Simulation summary

Calculations on Ag₂CdSnSe₃S (Pc, no. 7) with r2SCAN+rVV10 yield an elastic shear modulus of 11 GPa and an elastic modulus (E) of 31 GPa.
With r2SCAN, we obtain for YSi3 (I4/mmm) an elastic shear modulus of 54 GPa and an elastic modulus (E) of 136 GPa.
Calculations on nickel nitride (P6₃22, no. 182) with r2SCAN yield an elastic shear modulus of 79 GPa and an elastic modulus (E) of 213 GPa.
With r2SCAN, we obtain for Ca2ScSbO6 (P21/c) an elastic shear modulus of 95 GPa and an elastic modulus (E) of 239 GPa.
Calculations on ZrNb₂W (Fm-3m, no. 225) with r2SCAN yield an elastic shear modulus of 38 GPa and an elastic modulus (E) of 106 GPa.
Calculations on zincblende zinc selenide with r2SCAN yield an elastic shear modulus of 30 GPa and an elastic modulus (E) of 78 GPa. Experiment gives it a shear modulus of 28.5 GPa (polycrystal) and a Young's modulus of 67 GPa (polycrystal, standard CVD).
With r2SCAN+U, we obtain for rutile CrO2 (P42/mnm) an elastic shear modulus of 119 GPa and an elastic modulus (E) of 307 GPa.
Calculations on Ti₅InAl₄ (P4/mmm, no. 123) with r2SCAN yield an elastic shear modulus of 71 GPa and an elastic modulus (E) of 177 GPa.
With PBEsol, we obtain for Sr₃Ni₄In₄ (I-43m, no. 217) an elastic shear modulus of 29 GPa and an elastic modulus (E) of 76 GPa.
With r2SCAN+rVV10, we obtain for SbAsSe₃ (Pnma, no. 62) an elastic shear modulus of 17 GPa and an elastic modulus (E) of 43 GPa.
Calculations on CdSb₂O₆ (P-31m, no. 162) with r2SCAN+rVV10 yield an elastic shear modulus of 57 GPa and an elastic modulus (E) of 149 GPa.
With r2SCAN, we obtain for zinc diselenide (P-42₁m, no. 113) an elastic shear modulus of 15 GPa and an elastic modulus (E) of 35 GPa.
Calculations on Ta₃C₂O (C2/m, no. 12) with r2SCAN yield an elastic shear modulus of 107 GPa and an elastic modulus (E) of 283 GPa.
Calculations on Ba₃Lu₂O₇ (I4/mmm, no. 139) with r2SCAN yield an elastic shear modulus of 56 GPa and an elastic modulus (E) of 142 GPa.
Calculations on Sc₃Pd₄Ge₄ (Immm, no. 71) with r2SCAN+rVV10 yield an elastic shear modulus of 65 GPa and an elastic modulus (E) of 169 GPa.
With r2SCAN+rVV10, we obtain for RbCu₂TaTe₄ (Ama2, no. 40) an elastic shear modulus of 9 GPa and an elastic modulus (E) of 25 GPa.
With r2SCAN, we obtain for Ga₂Ti₇O₆ (C2/m, no. 12) an elastic shear modulus of 103 GPa and an elastic modulus (E) of 259 GPa.
Calculations on Sc₂SnO₅ (Amm2, no. 38) with r2SCAN yield an elastic shear modulus of 66 GPa and an elastic modulus (E) of 175 GPa.
Calculations on L10 MnIr (P4/mmm) with r2SCAN yield an elastic shear modulus of 151 GPa and an elastic modulus (E) of 369 GPa.
With r2SCAN, we obtain for K₂MnCr₂S₆ (Cm, no. 8) an elastic shear modulus of 28 GPa and an elastic modulus (E) of 71 GPa.
Calculations on CrTiO4(SO4) (P1) with r2SCAN+U yield an elastic shear modulus of 19 GPa and an elastic modulus (E) of 47 GPa.
With r2SCAN, we obtain for Ti₄InAlN₂ (P-3m1, no. 164) an elastic shear modulus of 116 GPa and an elastic modulus (E) of 281 GPa.
With r2SCAN, we obtain for Ti₄CNS₂ (P-3m1, no. 164) an elastic shear modulus of 133 GPa and an elastic modulus (E) of 323 GPa.
With r2SCAN, we obtain for Ti2Te (C2/m) an elastic shear modulus of 44 GPa and an elastic modulus (E) of 110 GPa.
Calculations on Ca2Ge7O16 (P-4b2) with r2SCAN yield an elastic shear modulus of 35 GPa and an elastic modulus (E) of 97 GPa.
Calculations on YNi₂Ga₅ (Immm, no. 71) with r2SCAN yield an elastic shear modulus of 53 GPa and an elastic modulus (E) of 137 GPa.
Calculations on triiron silicide (P4/mmm, no. 123) with r2SCAN yield an elastic shear modulus of 78 GPa and an elastic modulus (E) of 202 GPa. Experimentally, Fe3Si (Fm-3m) has a shear modulus of 88 GPa (experimental value quoted from Rausch and Kayser) and a Young's modulus of 203.07 GPa.
Calculations on Sc₃S (Cmcm, no. 63) with r2SCAN yield an elastic shear modulus of 50 GPa and an elastic modulus (E) of 122 GPa.
With r2SCAN, we obtain for Pd₂Tl (Pnma, no. 62) an elastic shear modulus of 29 GPa and an elastic modulus (E) of 82 GPa.
With r2SCAN, we obtain for Zr6PtSb2 (P-62m) an elastic shear modulus of 65 GPa and an elastic modulus (E) of 166 GPa.
With r2SCAN+U, we obtain for BaCu2O3 (Cmmm) an elastic shear modulus of 46 GPa and an elastic modulus (E) of 118 GPa.
Calculations on SrPdTeO₆ (P-31c, no. 163) with r2SCAN+rVV10 yield an elastic shear modulus of 49 GPa and an elastic modulus (E) of 128 GPa.